Computed values

- SiGe [Pmma, #51]: r2SCAN meta-GGA calculated band gap E_g 0.6 eV [measured: Si0.5Ge0.5 (alloy, amorphous): optical gap 1.45 eV (film, hydrogenated a-Si,Ge:H, about 50 at.% Ge, glow discharge, Tauc plot)]
- LaYO3 [C2/m]: PW91 calculated band gap E_g 3.9 eV
- BaSrTi2O6 [I4mm], +1.5% shear strain between [001] and [100]: DFT (PBEsol) calculated band gap E_g 2.0 eV [measured: Ba0.5Sr0.5TiO3 (alloy, Pm-3m): optical gap 3.96 eV (film)]
- Ga2NP [R3m, #160]: PBE+D3(BJ) calculated band gap E_g 0.0 eV
- MnFePdNi [P3m1, #156]: revPBE calculated band gap E_g 0.0 eV
- trigonal tellurium [P3221, #154]: revPBE calculated band gap E_g 0.2 eV [measured: band gap 0.33 eV (298 K)]
- Ba2TiZrO6 [P4/mmm, #123], +2% uniaxial strain along [100]: HSE06+D3(BJ) calculated band gap E_g 3.6 eV [measured: unstrained Ba2TiZrO6 (alloy, Pm-3m): band gap 3.3 eV (diffuse reflectance)]
- CsScBr2Cl [P4/mmm, #123], +2.25% biaxial strain in the (110) plane, other dimensions held: r2SCAN meta-GGA calculated band gap E_g 0.0 eV